DFT results

Within PET-MAD-S 1.6 (machine-learned potential), a neutral vacancy on the Ba sublattice in tetragonal BaPt₂Ga₂ in P4/nmm (30-site supercell, all Δμ = 0 relative to the elemental phases) is found to have an E_form of 3.6 eV.
zircon ScVO₄ was studied in SCAN (remark: doubtful: it includes the strain energy of another functional's geometry), where its E_form equals -3.2 eV per atom.
Within HSE, Ga replacing Cd in monoclinic Cs₂CdI₄ in P2₁/m (substitution level 1/4) is found to have a calculated widest band gap in the vicinity of the Fermi level of 1.967 eV, a calculated HOMO-LUMO gap of 0.927 eV, a total spin magnetic moment of the cell of 1 μB and a maximum spin magnetic moment on a single atom of 0.297 μB.
Within r²SCAN, orthorhombic SrCaAuSi₃ in Fmmm is found to have a unit-cell edge length a of 8.294 Å, a b lattice parameter of 9.061 Å and a unit cell dimension c of 14.34 Å.
Within HSE, tetragonal Mn₂FeCo in I4̄m2 is found to have a DOS within ~0.2 eV of EF of 0.309 states/eV per atom, a spin polarisation near the Fermi level of -35.53 % and a maximum spin magnetic moment on a single atom of 3.604 μB.
Within PET-MAD-S 1.6 (machine-learned potential), triclinic K₂NaPb₂Cl₈ in P1̄ is found to have a V/N of 37 Å3/atom.
hexagonal CaNi₂(101̄0) in P6₃/mmc (4.3 Å thick film) was studied in HSE, where its calculated band gap equals 0.0 eV. Measurements on bulk CaNi2 (Fd-3m) find a band gap of 0 eV (a metal, no gap).
triclinic SrAu₂SnSe₃S in P1 was studied in GGA-PBEsol, where its E_form equals -0.6 eV per atom.
Within GGA-PBEsol, orthorhombic ordered Cd₀.₆Hg₀.₄Te in Imm2 is found to have a V/N of 34 Å3/atom.
Within MACE-MPA-0+D3(BJ) (machine-learned potential), monoclinic Sb₆Se₄Te₅ in C2/m is found to have a frequency of the lowest Γ-point optical mode (negative values denote imaginary frequencies) of 42.40 1/cm.
Sn replacing Al in tetragonal Pd₂Au₂Al in I4/mmm (substitution level 1/5) was studied in GGA-PBEsol, where its substitution energy E_sub equals 1.4 eV.
Within HSE, the (001) surface of RbSb in P212121 (6.4 Å film) is found to have a calculated band gap of 1.3 eV. When bulk RbSb (P212121) is measured, the band gap is 0.88 eV.
Zn replacing Al (site 6 of 7) in monoclinic ordered Ga₀.₁₂₅Al₀.₈₇₅P₀.₃₇₅As₀.₆₂₅ in Pm (substitution level 1/14) was studied in HSE, where its calculated HOMO-LUMO gap equals 0.000 eV.
tetragonal AgCuAl₂S₄ in I4̄2m was studied in r²SCAN, where its V/N equals 20 Å3/atom.
Within PBEsol+DMFT, Fe substituting for In (6-fold site) in Pt2In3 in P-3m1 (16.7% Fe) is found to have a largest screened d-shell local moment in the paramagnetic phase of 2.931 μB and a maximum instantaneous local moment of a d shell of 3.034 μB.
Within DFT-LDA, Rb2CaZn2Se4 in C2/m is found to have a V/N of 26 Å3/atom.
Within SCAN+rVV10, tetragonal RuCo₆Zn in P4/mmm is found to have a total magnetic moment per atom of 1.5 Bohr magnetons per atom.
trigonal Zr₃C₂N(101̄0) in P3̄m1 (5.7 Å thick film) was studied in r2SCAN+SOC, where its γ_surf equals 3.8 J m⁻².
rhombohedral Hf₂GaN(112̄0) in R3̄m (6.4 Å thick film) was studied in GGA-PBEsol, where its γ_surf equals 2.1 J m⁻².
Within HSE, rhombohedral Sc₂Pd₂Sn in R3̄m (remark: doubtful: it includes the strain energy of another functional's geometry) is found to have an E_form of -1.0 eV per atom.
A neutral Ga-on-I antisite (next to 2 Ga, 3 K and 1 Na) in K2NaGaI4 in P2/m (32-atom cell) was studied in SCAN, where its total spin magnetic moment of the cell equals 2 μB and its maximum spin magnetic moment on a single atom equals 0.367 μB.
tetragonal IrNi₂Ge in P4/mmm was studied in HISS, where its DOS within ~0.4 eV of EF equals 0.377 states/eV per atom.
Within PBEsol+SOC, tetragonal Co₂AgAl₃ in P4/mmm is found to have a DOS within ~0.4 eV of EF of 0.470 states/eV per atom.
Au replacing Mo in Cr3Si-type Mo₃Sn (substitution level 1/24) was studied in r2SCAN+D3(BJ)-ATM+SOC, where its DOS within ~0.4 eV of EF equals 0.586 states/eV per atom.